1. cesium gallium chloride (Cs2GaCl5) [I4mm]: DFT-PBEsol static permittivity 5.8
2. dysprosium iridium silicide (DyIrSi3) [I4mm], +1% uniaxial deformation along [100]: PBEsol+SOC density of states within about 0.2 eV of the Fermi level 1.550 states/eV per atom, largest spin moment on one atom 4.500 μB, largest orbital moment on one atom, in size 2.865 μB; vs lab value: unstrained DyIrSi3 (I4mm): ordered moment = 8.7 μB (for Dy, average moment, incommensurate modulated structure, 161Dy Mossbauer)
3. Al4BAs3Sb2 [R3m]: PET-OMat-S (machine-learned potential) bulk modulus 60 GPa
4. Sr2MgTeO6 [C2/m]: HSE06+BSE refractive index at 589 nm with excitons 1.979
5. titanium platinum silicide (TiPtSi) [P-62m]: PET-MAD-S 1.6 (machine-learned potential) lowest optical phonon at the zone centre (negative if imaginary) 66.71 cm⁻¹
6. lead vanadium oxide (Pb2VO4) [I4/mmm], using the Ba2VO4 cell parameters: DFT-PBEsol lowest optical phonon at the zone centre (negative if imaginary) -114.2 cm⁻¹
7. Mg2Nb2S7 [C2/m]: DFT-HSE06 computed smallest direct gap 1.535 eV
8. KAu intermetallic [Fm-3m]: DFT (LDA) volume 32.5 Å³/atom
9. indium gallium fluoride (In2GaF5) [I4mm], +2% axial strain along [110] at fixed cross-section: G0W0+BSE refractive index at 589 nm with excitons 1.874
10. europium manganese antimonide (EuMn2Sb2) [P-3m1]: HSE12s (remark: not the ground state) net moment 3.40 μB/atom
11. c-BAs, sheared by +5.4% between the [110] and [001] axes: DFT-r2SCAN lowest optical phonon at the zone centre (negative if imaginary) 670.5 cm⁻¹, mean lattice thermal conductivity at 300 K 1266 W/(m K), mean lattice thermal conductivity at 300 K with a single isotope of each element 1482 W/(m K); vs lab value: unstrained BAs (F-43m): thermal conductivity = 1000 W/(m K)
12. TaNi4 intermetallic [I4/m]: HISS volume 11.5 Å³/atom
13. VMnAl2 intermetallic [F-43m], -3% uniaxial deformation along [110]: DFT-PBEsol (remark: doubtful) computed band gap 0.16 eV
14. ScGaN2 [P2/m], on the lattice of ScAlN2: MGGAC computed smallest direct gap 1.948 eV
15. rubidium silver bismuth chloride (Rb2AgBiCl6) [Fm-3m]: DFT-PBEsol bulk modulus 30 GPa
16. lithium zinc silicide (Li2ZnSi) [F-43m]: DFT-HSE06 computed band gap 0.57 eV
17. MoCo2 intermetallic [Immm], under biaxial strain of +3% in the (001) plane: r2SCAN+rVV10 density of states within about 0.2 eV of the Fermi level 0.781 states/eV per atom, mean Fermi velocity 3.587 10⁵ m/s, spin polarisation near the Fermi level -33.69 %, largest spin moment on one atom 1.513 μB
18. InB4PSb4 [I-4]: EV93 mean electronic relative permittivity 14.43, long-wavelength refractive index (mean over directions) 3.799
19. palladium nickel bromide (PdNiBr6) [R-3]: DFT-PBEsol (remark: not the ground state) net moment 0.13 μB/atom
20. AlB2-type VB2 [P6/mmm], -1.5% uniaxial deformation along [0001]: MACE-MPA-0 (machine-learned potential) energy relative to the unstrained cell 2.650 meV/atom, uniaxial stress, positive in tension -7.370 GPa
21. BaLa3Al8 intermetallic [P3m1]: DFT-HSE06 density of states within about 0.4 eV of the Fermi level 0.509 states/eV per atom
22. KLi2SbS4 [I-42m]: DFT-PBEsol static permittivity 8.0
23. Nb2V3Fe intermetallic [R-3m], under biaxial strain of -3% in the (0001) plane: DFT-HSE06 energy relative to the unstrained cell 25.91 meV/atom, mean in-plane stress, positive in tension -9.899 GPa
24. Cs3SO4F [P-43m]: SevenNet-l3i5 (machine-learned potential) energy of formation -2.04 eV/atom
25. gold antimonide (Au2Sb) [Fm-3m]: LAK density of states within about 0.2 eV of the Fermi level 0.349 states/eV per atom, mean Fermi velocity 8.388 10⁵ m/s
26. AgTeF6 [Fm-3m]: r2SCAN+rVV10 (remark: doubtful: it includes the strain energy of another functional's geometry) energy of formation -1.90 eV/atom
27. MoPAs [C2/m]: PBEsol+DMFT computed band gap 0.00 eV
28. B1 CdS, +1% uniaxial deformation along [111]: MS-B86bl volume 20.8 Å³/atom; vs lab value: unstrained CdS (F-43m): volume = 24.81 Å³/atom (diffraction)
29. BaPtSn2 intermetallic [R-3m]: DFT-PBEsol bulk modulus 61 GPa
30. calcium rhodium silicide (Ca2RhSi) [Amm2]: DFT-PBEsol volume 23.4 Å³/atom
31. barium lutetium copper germanide (BaLuCu2Ge2) [P-3m1]: DFT-HSE06 computed band gap 0.00 eV
32. zirconium titanium vanadium oxide (Zr2Ti3VO2) [Imm2], -3.6% axial strain along [010] at fixed cross-section: DFT-PBEsol lowest optical phonon at the zone centre (negative if imaginary) 148.5 cm⁻¹